First-principles data

We ran DFT (PBEsol) on the (100) AlInCu$_{2}$S$_{2}$Se$_{2}$ surface in C2, no. 5 (5.5 Å film) and found that its EA is 3.73 eV. When the (100) CdBa$_{2}$P$_{2}$ surface in Cmc2$_{1}$, no. 36 (6.7 Å film) is calculated with r2SCAN meta-GGA, the EA is 2.34 eV. We ran HISS on the (110) MoNiO$_{4}$ surface in Cmcm, no. 63 (14.1 Å film) and found that its EA is 2.99 eV. We ran DFT (PBEsol) on the (11$\bar{2}$0) HgCaO$_{2}$ surface in P6$_{3}$/mmc, no. 194 (3.6 Å film) and found that its EA is 2.67 eV. We ran HSE06 hybrid DFT on the (010) AuAsTe surface in Pnma, no. 62 (9.0 Å film) (remark: doubtful: this k-mesh is coarse for a metal) and found that its EA is 4.81 eV. When the (11-20) surface of KZnSb in P63/mmc (9.0 Å film) is calculated with DFT (PBEsol), the EA is 2.77 eV. We ran DFT (PBEsol) on the (101) Sc$_{2}$Sr$_{2}$BaO$_{6}$ surface in I4/mmm, no. 139 (4.0 Å film) and found that its EA is 1.59 eV. We ran r2SCAN meta-GGA on the (010) InBi$_{3}$S$_{6}$ surface in P2$_{1}$/m, no. 11 (4.0 Å film) and found that its EA is 4.04 eV. We ran r2SCAN meta-GGA on the (110) surface of Li2SiO3 in Cmc21 (4.7 Å film) and found that its EA is 1.39 eV. When a two-dimensional crystal of epsilon-InSe (2 layers) is calculated with PBEsol+D3(BJ), the EA is 4.64 eV. Experimentally, InSe (layered, R3m) has an electron affinity of 4.45 eV (few layers). We ran r2SCAN meta-GGA on the (110) ZrZn$_{2}$F$_{8}$ surface in C2/m, no. 12 (11.2 Å film) and found that its EA is 3.79 eV. When the (100) Ga$_{4}$NPAs$_{2}$ surface in I$\bar{4}$2m, no. 121 (13.3 Å film) is calculated with HSE06 hybrid DFT, the EA is 4.31 eV.